CrVTi₃N₅ (space group No. 160); hybrid DFT (HSE06); near-Fermi-level density of states (DOS, window half-width ≈ 0.2 eV) 0.211 states/eV per atom; electron spin polarization in an energy window around EF -36.06 %; maximum local spin moment 2.513 μB
americium monophosphide (AmP) (space group No. 225); DFT (LDA); near-Fermi-level density of states (DOS, window half-width ≈ 0.2 eV) 1.645 states/eV per atom; average Fermi velocity 1.606 10⁵ m/s; electron spin polarization in an energy window around EF 96.53 %; maximum local spin moment 5.669 μB
TaFeSr₂O₆ (space group No. 123); r2SCAN+SOC; near-Fermi-level density of states (DOS, window half-width ≈ 0.2 eV) 0.144 states/eV per atom; maximum local spin moment 3.994 μB; largest absolute orbital contribution to an atom's magnetic moment 0.032 μB
platinum monobismuthide (PtBi) (space group No. 194), same cell size and shape as PtSb; DFT (r2SCAN); near-Fermi-level density of states (DOS, window half-width ≈ 0.2 eV) 0.426 states/eV per atom; Voigt–Reuss–Hill shear modulus 36.29 GPa; modulus of elasticity (Hill average) 102.3 GPa; single-crystal elastic constant C11 219.1 GPa; single-crystal elastic constant C12 181.5 GPa; single-crystal elastic constant C13 153.5 GPa
Ti₂SiCrC₄ (space group No. 156), same cell size and shape as Ti₂SiMoC₄; DFT-PBEsol; near-Fermi-level density of states (DOS, window half-width ≈ 0.2 eV) 0.258 states/eV per atom; electron spin polarization in an energy window around EF -4.49 %; Voigt–Reuss–Hill shear modulus 61.03 GPa; modulus of elasticity (Hill average) 162.1 GPa; single-crystal elastic constant C11 274.4 GPa; single-crystal elastic constant C12 112.4 GPa
monostrontium ruthenate (SrRuO₃) (space group No. 186), 15 GPa; DFT (r2SCAN); near-Fermi-level density of states (DOS, window half-width ≈ 0.2 eV) 0.668 states/eV per atom
V5Mo3 (space group P4/mmm); DFT-PBEsol; near-Fermi-level density of states (DOS, window half-width ≈ 0.2 eV) 1.018 states/eV per atom
Ni₄VHfSi₄ (space group No. 65), same cell size and shape as HfZrNi₄Si₄; DFT (r2SCAN); near-Fermi-level density of states (DOS, window half-width ≈ 0.2 eV) 0.572 states/eV per atom; electron spin polarization in an energy window around EF -0.51 %; maximum local spin moment 2.023 μB
AlCuNi (space group No. 74), 3 GPa; DFT (LDA); near-Fermi-level density of states (DOS, window half-width ≈ 0.2 eV) 0.478 states/eV per atom
AuSrO₂ (space group No. 166); DFT-PBEsol; near-Fermi-level density of states (DOS, window half-width ≈ 0.2 eV) 1.466 states/eV per atom; average Fermi velocity 1.416 10⁵ m/s; Voigt–Reuss–Hill shear modulus 14.40 GPa; modulus of elasticity (Hill average) 40.08 GPa; single-crystal elastic constant C11 77.92 GPa; single-crystal elastic constant C12 36.21 GPa
Pd₂ZrAg (space group No. 194); DFT-PBEsol; near-Fermi-level density of states (DOS, window half-width ≈ 0.2 eV) 0.490 states/eV per atom; Voigt–Reuss–Hill shear modulus 38.18 GPa; modulus of elasticity (Hill average) 105.9 GPa; single-crystal elastic constant C11 219.7 GPa; single-crystal elastic constant C12 142.1 GPa; single-crystal elastic constant C13 111.6 GPa
V₃Te₄Se₂ (space group No. 156); r2SCAN+D3(BJ); near-Fermi-level density of states (DOS, window half-width ≈ 0.2 eV) 0.213 states/eV per atom; electron spin polarization in an energy window around EF 39.59 %; maximum local spin moment 1.305 μB
InCo₂Zr (space group No. 225); DFT (LDA); near-Fermi-level density of states (DOS, window half-width ≈ 0.2 eV) 0.855 states/eV per atom; average Fermi velocity 2.473 10⁵ m/s; electron spin polarization in an energy window around EF 9.71 %; maximum local spin moment 0.296 μB
Pd₅Cu₂ (space group No. 12); optPBE-vdW; near-Fermi-level density of states (DOS, window half-width ≈ 0.2 eV) 1.209 states/eV per atom
AgPt₄Mg (space group No. 216); PBEsol+U (remark: doubtful); near-Fermi-level density of states (DOS, window half-width ≈ 0.2 eV) 0.480 states/eV per atom
Ag₃NiO₆ (space group No. 65), same cell size and shape as NiCu₃O₆; r2SCAN+rVV10; near-Fermi-level density of states (DOS, window half-width ≈ 0.2 eV) 0.668 states/eV per atom
Ni₃B₂ (space group No. 71), +2% strain along the [001] axis, no transverse cell relaxation; MS-PBEl; near-Fermi-level density of states (DOS, window half-width ≈ 0.2 eV) 0.356 states/eV per atom
AlLiYLa (space group No. 99); BLYP; near-Fermi-level density of states (DOS, window half-width ≈ 0.2 eV) 0.701 states/eV per atom; average Fermi velocity 2.631 10⁵ m/s
CsCl-type AuTi, 2.5 GPa; DFT (LDA); near-Fermi-level density of states (DOS, window half-width ≈ 0.2 eV) 1.659 states/eV per atom; average Fermi velocity 2.801 10⁵ m/s; maximum local spin moment 0.000 μB; vs experimental value: AuTi (orthorhombic Pmma) at ambient pressure: ordered moment = 0.15 μB (for Ti, neutron diffraction)
Mn₂LaBaS₅ (space group No. 123), biaxially strained by +0.75% in the (001) plane; DFT-PBEsol; near-Fermi-level density of states (DOS, window half-width ≈ 0.2 eV) 0.329 states/eV per atom; electron spin polarization in an energy window around EF 1.29 %; maximum local spin moment 3.738 μB; MAE (positive for easy axis) 0.013 meV per atom; MAE density (easy axis if positive) 0.096 MJ/m³; mL (most magnetic element) 0.001 μB
HfFe5 (space group F-43m); LDA+SOC; near-Fermi-level density of states (DOS, window half-width ≈ 0.2 eV) 1.217 states/eV per atom; maximum local spin moment 2.650 μB; largest absolute orbital contribution to an atom's magnetic moment 0.094 μB
Pt₈Ti (space group No. 139); vdW-DF-cx; near-Fermi-level density of states (DOS, window half-width ≈ 0.2 eV) 0.927 states/eV per atom
Zn₂V₃ (space group No. 139); N12; near-Fermi-level density of states (DOS, window half-width ≈ 0.2 eV) 0.842 states/eV per atom; single-crystal elastic constant C11 251.8 GPa; single-crystal elastic constant C12 101.9 GPa; single-crystal elastic constant C13 107.7 GPa; single-crystal elastic constant C33 252.9 GPa; single-crystal elastic constant C44 118.9 GPa
PdNi3Ge2 (space group P4mm); DFT-PBEsol; near-Fermi-level density of states (DOS, window half-width ≈ 0.2 eV) 0.210 states/eV per atom